triclinic C₄H₅PO₄S [P1̄] | rVV10 (remark: without LO-TO splitting) | highest phonon wavenumber at q = 0 (without LO–TO splitting) 3093 cm^-1
trigonal Pb₄S₂SeTe [P3m1] | PBEsol (remark: without LO-TO splitting) | highest phonon wavenumber at q = 0 (without LO–TO splitting) 195 cm^-1
rhombohedral KLiNb₂S₆ [R3] | SevenNet-0 (machine-learned potential) (remark: without LO-TO splitting) | highest phonon wavenumber at q = 0 (without LO–TO splitting) 385 cm^-1
cubic AuSnSb [F4̄3m] | PET-OMAD-S (machine-learned potential) (remark: without LO-TO splitting) | highest phonon wavenumber at q = 0 (without LO–TO splitting) 106 cm^-1
monoclinic C₁₀H₁₀Br₄ [P2₁/c], external pressure of 2 GPa | rVV10 (remark: without LO-TO splitting) | highest phonon wavenumber at q = 0 (without LO–TO splitting) 3119 cm^-1
rhombohedral Zn₃Al₂O₆ [R3m] | PBEsol (remark: without LO-TO splitting) | highest phonon wavenumber at q = 0 (without LO–TO splitting) 725 cm^-1
tetragonal YTiTa₂O₈ [I4̄] | MACE-MPA-0 (machine-learned potential) (remark: without LO-TO splitting) | highest phonon wavenumber at q = 0 (without LO–TO splitting) 718 cm^-1
delafossite AgInO2 [R-3m] | LDA (remark: without LO-TO splitting) | highest phonon wavenumber at q = 0 (without LO–TO splitting) 624 cm^-1; vs observed: highest zone-centre phonon = 614 cm⁻¹ (3-layer polytype, powder, Raman)
tetragonal Hg₃SeTe₂ [I4̄m2], external pressure of 2 GPa | r2SCAN (remark: without LO-TO splitting) | highest phonon wavenumber at q = 0 (without LO–TO splitting) 157 cm^-1
NbMo5 [Cmmm] | PET-OMat-S (machine-learned potential) (remark: without LO-TO splitting) | highest phonon wavenumber at q = 0 (without LO–TO splitting) 255 cm^-1
orthorhombic Au₅In₂ [Cccm] | PBEsol (remark: without LO-TO splitting) | highest phonon wavenumber at q = 0 (without LO–TO splitting) 165 cm^-1
trigonal RbIrS₂ [P3̄m1] | HISS (remark: without LO-TO splitting) | highest phonon wavenumber at q = 0 (without LO–TO splitting) 358 cm^-1
trigonal Pb₄Si₇C [P3m1] | PET-MAD-S 1.6 (machine-learned potential) (remark: without LO-TO splitting) | highest phonon wavenumber at q = 0 (without LO–TO splitting) 487 cm^-1
orthorhombic La₃Pd₄Ag₄ [Immm] | PBEsol (remark: without LO-TO splitting) | highest phonon wavenumber at q = 0 (without LO–TO splitting) 196 cm^-1
Ni2Cu2InBi [P-6m2] | PBEsol (remark: without LO-TO splitting) | highest phonon wavenumber at q = 0 (without LO–TO splitting) 202 cm^-1
tetragonal WCrIr₆ [P4/mmm] | MACE-MPA-0 (machine-learned potential) (remark: without LO-TO splitting) | highest phonon wavenumber at q = 0 (without LO–TO splitting) 199 cm^-1
BaSrHg2Sb2 [P-3m1] | PET-MAD-S 1.6 (machine-learned potential) (remark: without LO-TO splitting) | highest phonon wavenumber at q = 0 (without LO–TO splitting) 108 cm^-1
BeMg2Se2Te [P3m1] | MACE-MPA-0 (machine-learned potential) (remark: without LO-TO splitting) | highest phonon wavenumber at q = 0 (without LO–TO splitting) 489 cm^-1
hexagonal HfTa₆P₄ [P6̄m2] | HSE06 (remark: without LO-TO splitting) | highest phonon wavenumber at q = 0 (without LO–TO splitting) 462 cm^-1
Si2H2Cl4 [P21/c], at 4 GPa | LDA (remark: without LO-TO splitting) | highest phonon wavenumber at q = 0 (without LO–TO splitting) 2227 cm^-1
tetragonal Fe₂Ni₉As [P4/mmm] | MACE-MPA-0 (machine-learned potential) (remark: without LO-TO splitting) | highest phonon wavenumber at q = 0 (without LO–TO splitting) 264 cm^-1
cubic Mg₂Sc₆N [Fm3̄m] | r2SCAN (remark: without LO-TO splitting) | highest phonon wavenumber at q = 0 (without LO–TO splitting) 401 cm^-1
TiCr2B4 [Immm] | MACE-MPA-0 (machine-learned potential) (remark: without LO-TO splitting) | highest phonon wavenumber at q = 0 (without LO–TO splitting) 837 cm^-1
orthorhombic Ag₂Zn₅Al [Pbam] | SevenNet-0 (machine-learned potential) (remark: without LO-TO splitting) | highest phonon wavenumber at q = 0 (without LO–TO splitting) 211 cm^-1